Simulation summary

According to PET-MAD-S 1.6 (machine-learned potential), WGeSiO6 (P2, no. 3) (biaxial ε_∥ = +2%, (001) plane) has a volume of 15.9 Å³ per atom.

According to MACE-MPA-0 (machine-learned potential), Ta2WGe6 (C222, no. 21) (under uniaxial strain of -3% in the [100] direction) has a volume of 15.6 Å³ per atom.

At the PBEsol+D3 level, MgCl2 (P4_2/mnm, no. 136) (biaxial ε_∥ = -1%, (001) plane) shows a volume of 20.8 Å³ per atom. Experiment gives unstrained MgCl2 (P-3m1) a volume of 22.68 Å³/atom (diffraction).

According to DFT (PBEsol), ordered CdS0.25Se0.75 (Cm, no. 8) (under uniaxial strain of +3% in the [010] direction) has a volume of 27.3 Å³ per atom.

According to r2SCAN meta-GGA, W (biaxial ε_∥ = -1.5%, (001) plane) has a volume of 15.4 Å³ per atom. Experiment gives unstrained W (Im-3m) a volume of 15.85 Å³/atom (298 K, diffraction).

At the DFT (PBE) level, ZnV2O6 (C2, no. 5) (biaxial ε_∥ = +2.4%, (001) plane) (remark: doubtful: this method may have relaxed the cell to another structure than the given one) shows a volume of 14.8 Å³ per atom.

At the PBE+U level, NaYMn2O6 (Pmn2_1, no. 31) shows a volume of 10.6 Å³ per atom.

According to DFT-LDA, Si3Ge2Sn (Imm2) (-1.6% uniaxial strain along [100]) has a volume of 22.1 Å³ per atom.

According to r2SCAN meta-GGA, Sn2HfGeAs4 (Cm, no. 8) has a volume of 29.1 Å³ per atom.

According to CHGNet 0.3.0 (machine-learned potential), Sc2AlIn3N6 (P1, no. 1) has a volume of 14.6 Å³ per atom.

At the TPSS level, In5AlP2As4 (Cm, no. 8) shows a volume of 27.1 Å³ per atom.

At the vdW-DF-C09 level, Hf3Zr2N5 (R-3m) (-1% biaxial strain in the (0001) plane) shows a volume of 11.6 Å³ per atom.